First-principles data

AlNi2AgO4 [I-42m]
functional: DFT (r2SCAN)
volume: 11.6 Å^3/atom

Rh3Re [P6_3/mmc]
functional: AM05
density of states N(E) averaged over approximately E_F ± 0.2 eV: 1.090 states/eV per atom

Pb2F2ClBr [P4mm]
functional: AM05
theoretical band-gap energy: 2.94 eV

AgYSe2 [Pmm2]
functional: DFT (r2SCAN)
volume: 23.8 Å^3/atom

InKP2S6 [Imm2]
functional: DFT-PBEsol
static k value: 16.1

In3Ru6TaZr2 [Cmmm]
functional: AM05
remark: doubtful: it includes the strain energy of another functional's geometry
heat of formation: -0.32 eV atom⁻¹

TiAg2Li2S4 [I-42m]
functional: r²SCAN+D3(BJ)
hole effective mass (harmonic mean over directions): 0.786 mₑ

B2PAs [P-4m2], -3.6% strain applied along the [100] axis
functional: DSH
theoretical band-gap energy: 1.35 eV

HgCa2NSb [P4/mmm]
functional: DFT-PBEsol
heat of formation: -0.67 eV atom⁻¹

K6O2S [P-31m], under 1.5 GPa
functional: PET-OMat-S (machine-learned potential)
minimum optical phonon frequency ω_min at the Γ point (imaginary modes negative): 30.32 1/cm

HfYB4 [P6/mmm], (2+2) SL
functional: SCAN
volume: 10.8 Å^3/atom

RbScIn2I6 [R3]
functional: DFT-PBEsol
remark: doubtful
CBM effective mass: 3.49 mₑ

antiferroelectric NaCN [Pmmn]
functional: PET-OMAD-S (machine-learned potential)
volume: 15.8 Å^3/atom

Fe2VNbSb2 [P-4m2]
functional: RPA@r²SCAN
mixing enthalpy with respect to F-43m NbFeSb and F-43m VFeSb: 3.604 meV atom⁻¹

ScYGe2O7 [C2]
functional: DFT-PBEsol
transverse wave speed c_T in a polycrystalline solid: 2.944 km/s
Θ_D (elastic): 419.5 K

2H-MoTe2, +0.5% strain applied along the [11-20] axis
functional: rev-vdW-DF2
remark: without LO-TO splitting
ω_max(Γ): 283 1/cm
expt.: unstrained MoTe2 (P63/mmc): highest zone-centre phonon = 290 cm⁻¹ (micro-Raman)

thortveitite (Sc2Si2O7) [C2/m], +2.4% biaxial strain in the (001) plane
functional: DFT (r2SCAN)
distance from oxygen to the furthest atom in its first coordination sphere: 1.635 Å
lattice strain perpendicular to the (001) planes: -2.375 %

TeO3 [R-3c], +1.6% uniaxial strain along [0001]
functional: DD-PBE0
theoretical band-gap energy: 3.04 eV
expt.: unstrained TeO3 (R-3c): optical gap = 3.1 eV (at an unstated temperature, by diffuse reflectance)

Mg2SrN2 [P-3m1], uniaxial strain ∥ [1-100]: +1.5%, transverse dimensions constant
functional: hybrid DFT (HSE06)
theoretical band-gap energy: 2.78 eV

Hf2Ge [I4/mcm], +0.5% strain applied along the [110] axis
functional: OFR2
density of states N(E) averaged over approximately E_F ± 0.2 eV: 0.358 states/eV per atom
energy relative to the unstrained structure: 0.330 meV atom⁻¹
uniaxial stress σ (positive in tension): 1.091 GPa

SnPd2Au [P3m1]
functional: PET-OMat-S (machine-learned potential)
modulus of rigidity (Hill average): 7.92 GPa
Young's modulus E in the Hill approximation: 23.11 GPa
elastic constant C11: 93.91 GPa
elastic constant C12: 90.15 GPa
elastic constant C13: 112.0 GPa
elastic constant C33: 162.6 GPa

NiIrMoW [Pmmm]
functional: DFT (r2SCAN)
ρ_calc: 15.79 g/cm^3
⟨d_NN⟩: 2.670 Å
unit-cell parameter a: 3.762 Å
b-axis length: 3.791 Å
unit-cell edge length c: 3.914 Å
Ni-site bond length averaged over the 12 nearest neighbours: 2.703 Å

hcp Cd, uniaxial strain ∥ [11-20]: -2.25%, transverse dimensions constant
functional: hybrid DFT (HSE06)
remark: doubtful
Fermi velocity averaged over the Fermi surface: 12.84 10⁵ m/s

Pt4Ag [C2/m]
functional: PET-OMat-S (machine-learned potential)
volume: 15.9 Å^3/atom

ZnYNS [R-3m]
functional: rVV10
remark: without LO-TO splitting
ω_max(Γ): 414 1/cm

AgScS2 [P3m1]
functional: HISS+SOC
volume: 21.0 Å^3/atom

Cd2HgSTe2 [C2]
functional: DFT-PBEsol
modulus of rigidity (Hill average): 18.15 GPa
Young's modulus E in the Hill approximation: 47.58 GPa
Poisson's ratio (Voigt–Reuss–Hill average): 0.310
polycrystalline longitudinal elastic wave velocity v_l: 3.011 km/s
transverse wave speed c_T in a polycrystalline solid: 1.579 km/s

ordered Ga0.5Al0.5N [Pmmn], [010]–[001] shear strain: +3%
functional: PET-OMAD-S (machine-learned potential)
energy relative to the unstrained structure: 5.947 meV atom⁻¹
σ_shear: 7.208 GPa

Ru4Ti [I4/m]
functional: HSEsol
theoretical band-gap energy: 0.00 eV

CuNiBa2 [R3m]
functional: SevenNet-0 (machine-learned potential)
heat of formation: -0.08 eV atom⁻¹

In7P2As3Sb2 [R3m]
functional: DFT-PBEsol
heat of formation: -0.13 eV atom⁻¹

MoAgZn2 [P4/mmm]
functional: DFT (r2SCAN)
density of states N(E) averaged over approximately E_F ± 0.2 eV: 0.305 states/eV per atom
Fermi velocity averaged over the Fermi surface: 7.645 10⁵ m/s
Drude plasma energy ħω_p averaged over directions: 5.950 eV
free-carrier plasma energy in the ab plane: 6.235 eV
c-axis Drude plasma frequency: 5.337 eV
direction-averaged resistivity scaling figure of merit (ρ_0λ): 11.82 10⁻¹⁶ Ω m²